Compound  Symmetry  Case  Method  Electron affinity [eV]  lab value
scandium aluminate  C2/m  (001) surface plane, slab thickness = 19.2 Å  PBEsol  2.34  -
2H-tungsten disulfide  P6$_{3}$/mmc  sheet, 3 ML  r²SCAN+rVV10  4.06  WS2 (R3m): electron affinity = 3.62 eV (film, 1 layer, inverse photoemission with UPS)